Calculated properties

According to optB86b-vdW, strontium iron niobate (Sr2FeNbO6) (P4/mmm) has a density of states within about 0.2 eV of the Fermi level of 0.288 states/eV per atom, a spin polarisation near the Fermi level of -40.20 % and a largest spin moment on one atom of 3.089 μB.
According to r²SCAN+rVV10, CdO (P4/nmm) (on the lattice of SnO) has a density of states within about 0.2 eV of the Fermi level of 0.575 states/eV per atom.
According to PBE, FeNiO6Sr2 (P4/mmm) (under +3.38% shear between [001] and [100]) has a density of states within about 0.2 eV of the Fermi level of 0.611 states/eV per atom, a largest spin moment on one atom of 2.673 μB, an energy relative to the unstrained cell of 3.629 meV/atom and a shear stress of 3.047 GPa.
According to PBEsol, Ag2Ga3 (P-3m1) (remark: doubtful) has a density of states within about 0.2 eV of the Fermi level of 0.392 states/eV per atom.
According to PBE, Al4CuIr2Pt (Pm) (-1% [100] uniaxial strain) has a density of states within about 0.2 eV of the Fermi level of 0.460 states/eV per atom, an energy relative to the unstrained cell of 0.781 meV/atom and a uniaxial stress, positive in tension of -1.723 GPa.
At the PBEsol level, CsCl-type InRh (Pm-3m) shows a density of states within about 0.2 eV of the Fermi level of 0.552 states/eV per atom and a mean Fermi velocity of 3.834 10⁵ m/s.
At the WC level, CrB (Cmcm) (+2% uniaxial strain along [010], other dimensions held) shows a density of states within about 0.2 eV of the Fermi level of 0.692 states/eV per atom and a mean Fermi velocity of 3.306 10⁵ m/s.
At the revPBE+D3 level, GaHgTe2 (R-3m) (at the lattice parameters of InGaTe2) (remark: doubtful) shows a density of states within about 0.2 eV of the Fermi level of 0.232 states/eV per atom.
At the vdW-DF2 level, CoInNiZr2 (Cmmm) (-0.75% (001) biaxial strain) shows a density of states within about 0.2 eV of the Fermi level of 0.735 states/eV per atom.
At the PBE level, FeLa2O6Ti (P4/mmm) shows a density of states within about 0.2 eV of the Fermi level of 0.288 states/eV per atom, a spin polarisation near the Fermi level of -65.55 % and a largest spin moment on one atom of 3.001 μB.
At the PW91 level, RhIrO4 (Cmmm) (+1% biaxial strain in the (100) plane) shows a density of states within about 0.2 eV of the Fermi level of 0.546 states/eV per atom, an energy relative to the unstrained cell of 3.922 meV/atom and a mean in-plane stress, positive in tension of 5.817 GPa.
At the rev-vdW-DF2 level, Ge4TiV (F222) (+1.6% [100] uniaxial strain) shows a density of states within about 0.2 eV of the Fermi level of 0.472 states/eV per atom.
According to AM05, InYB2N4 (Pmm2) has a density of states within about 0.2 eV of the Fermi level of 0.050 states/eV per atom.
According to r2SCAN, Al2CaO6Sr (P4/mmm) has a density of states within about 0.2 eV of the Fermi level of 0.608 states/eV per atom.
According to r2SCAN, S4TaTi (Cmmm) has a density of states within about 0.2 eV of the Fermi level of 0.468 states/eV per atom.
At the LDA level, Mo3N5Zr2 (R-3m) (at the lattice parameters of Hf3Zr2N5) shows a density of states within about 0.2 eV of the Fermi level of 0.547 states/eV per atom.
According to PBEsol, HgZrO2Se (P4/mmm) has a density of states within about 0.2 eV of the Fermi level of 0.303 states/eV per atom.
According to vdW-DF-C09, Bh CoPt (P-6m2) (at 2 GPa) has a density of states within about 0.2 eV of the Fermi level of 0.989 states/eV per atom, a mean Fermi velocity of 3.647 10⁵ m/s, a spin polarisation near the Fermi level of -64.39 % and a largest spin moment on one atom of 1.843 μB. Experimentally, CoPt (P4/mmm) at ambient pressure has an ordered moment of 1.7 μB (powder, for Co, neutron diffraction).
According to PBEsol, IrNi3Si4 (Pm) has a density of states within about 0.2 eV of the Fermi level of 0.271 states/eV per atom.
According to PBEsol, SrTi2HfO6 (R32) has a density of states within about 0.2 eV of the Fermi level of 0.443 states/eV per atom, a spin polarisation near the Fermi level of 30.07 % and a largest spin moment on one atom of 0.457 μB.
According to PBE, CMoSnTa (Pmm2) has a density of states within about 0.2 eV of the Fermi level of 0.514 states/eV per atom and a mean Fermi velocity of 3.694 10⁵ m/s.
At the PBEsol level, B2 HfRu (Pm-3m) (-3% biaxial strain in the (110) plane, other dimensions held) shows a density of states within about 0.2 eV of the Fermi level of 0.221 states/eV per atom, an energy relative to the unstrained cell of 48.69 meV/atom and a mean in-plane stress, positive in tension of -16.91 GPa.
At the WC level, GeHfSiV (Pmm2) (+3.6% (001) biaxial strain) shows a density of states within about 0.2 eV of the Fermi level of 0.500 states/eV per atom.
At the SCAN level, MoW2 (Fmmm) (+0.75% [010] uniaxial strain) shows a density of states within about 0.2 eV of the Fermi level of 0.453 states/eV per atom and a mean Fermi velocity of 8.081 10⁵ m/s.